How well do first-principles methods describe Ca2CdTeO6 (P21/c)?

Band gap
- calculated, r2SCANh: 3.73 eV
- calculated, r²SCAN: 2.79 eV
- calculated, r2SCAN+rVV10: 2.82 eV
- calculated, HSE: 3.77 eV
- calculated, GLLB-SC: 4.22 eV
- lab: 3.9 eV (powder, diffuse reflectance)